Simulation summary

compound & symmetry & functional & volume per atom [Å³ per atom] & measured \\
\hline
SrPt & Cmcm, no. 63 & r2SCAN & 26.4 & - \\
Sc2Si & P-62m, no. 189 & r2SCAN & 20.3 & - \\
Na4NpS5 & I4/m, no. 87 & r2SCAN & 22.2 & - \\
neodymium sulfoiodide & R-3m, no. 166 & r²SCAN+rVV10 & 33.7 & - \\
AgCu4(AsO4)3 & C2/c, no. 15 & r2SCAN & 12.1 & volume = 12.17 Å³/atom (diffraction) \\
Mn6NiPdN2 & P4/mmm & r2SCAN & 12.1 & - \\
PdAgAu2 & P4/mmm & r2SCAN & 16.7 & - \\
La2YMg5 & I4/mmm & r2SCAN & 28.0 & - \\
HfCl2F2 & P2/c, no. 13 & r²SCAN+rVV10 & 22.4 & - \\
Ni4CuZn2 & Immm, no. 71 & r2SCAN & 11.5 & - \\
Ta2PdSe6 & C2/m, no. 12 & r²SCAN+rVV10 & 22.3 & - \\
Co2NbIn & Fm-3m, no. 225 & r2SCAN & 14.5 & - \\
C4H14Cl2N2O6Zn & C2/c, no. 15 & r²SCAN+rVV10 & 9.3 & volume = 9.82 Å³/atom (293 K, diffraction) \\
dicesium oxide & P-3m1, no. 164 & r²SCAN+rVV10 & 32.4 & Cs2O (R-3m): volume = 33.10 Å³/atom (diffraction) \\
Ca3Ag2Al & P4/mmm, no. 123 & r2SCAN & 25.3 & - \\
ScPaGeO6 & P-31c & r2SCAN & 12.0 & - \\